Calculated properties

[optB88-vdW] Sc2AlN3 [Immm], +1% biaxial strain in the (001) plane (remark: doubtful): mean electron mass = 0.33 electron masses
[r2SCAN] Ti3Nb3Al2C4 [P-3m1, no. 164]: density of states within about 0.4 eV of the Fermi level = 0.301 states/eV per atom
[PBE] YInN2 [P4/mmm, no. 123] (remark: doubtful): density of states within about 0.4 eV of the Fermi level = 0.050 states/eV per atom
[PBE+D3(BJ)] TiBr4 [C2/c, no. 15], (001) biaxial strain, ε = -2.4%: theoretical band gap = 1.54 eV
[HSE06@PBE] In2Al2S5O [C2], +2% uniaxial strain along [100]: theoretical band gap = 1.65 eV
[GW (G0W0 from PBE)] rock-salt NaBr [Fm-3m, no. 225]: theoretical band gap = 6.78 eV [expt.: band gap = 7.5 eV (NaCl structure)]
[HSE06@PBE] CaAl2HfO6 [Pmma, no. 51], Pmma-ordered, unlike-pair fraction 33%: theoretical band gap = 5.13 eV
[HSE03] ordered BaZr0.5Ti0.5O3 [P4/mmm, no. 123]: theoretical smallest direct gap = 3.632 eV
[MACE-MPA-0 (machine-learned potential)] CuWO4 [P-1, no. 2], +0.5% uniaxial deformation along [010]: energy relative to the unstrained cell = 0.121 meV/atom, uniaxial stress, positive in tension = 0.655 GPa
[r2SCAN] CrO [P42/mmc, no. 131], (001) biaxial strain, ε = -1.6%: mean electron mass = 0.89 electron masses
[GW (G0W0 from PBE)] SrTiO3 [P4mm, no. 99], in the unit cell of BaTiO3: theoretical band gap = 3.47 eV [expt.: SrTiO3 (perovskite): band gap = 3.2 eV (n-type anode, band-gap light photon energy)]
[Stillinger-Weber (force field)] Cd6S3Se2Te [P31m, no. 157] (remark: without LO-TO splitting): top optical phonon = 358 cm⁻¹
[rev-vdW-DF2] h-BN [P63/mmc, no. 194], (0001) biaxial strain, ε = -1.5%: lattice constant a = 2.472 Å, lattice constant c = 6.531 Å, density = 2.384 g/cm³, mean distance to the nearest neighbour = 1.427 Å, shortest distance from B to its first shell of neighbours = 1.427 Å, longest distance from B to its first shell of neighbours = 1.427 Å [expt.: unstrained BN (P63/mmc): a = 2.504, c = 6.66 Å; unstrained BN (hexagonal, P63/mmc): density = 2.27 g/cm³ (ceramic, sintered)]
[LDA] Mo3ReS6Se2 [P3m1, no. 156], [1-100]–[11-20] shear strain: +1.5%: density of states within about 0.4 eV of the Fermi level = 0.242 states/eV per atom
[revTPSS] GaAlBP3 [C2221, no. 20]: mean electron mass = 0.33 electron masses
[SevenNet-l3i5 (machine-learned potential)] ordered CdTe0.25Se0.25S0.5 [Cm, no. 8]: energy of formation = -0.57 eV per atom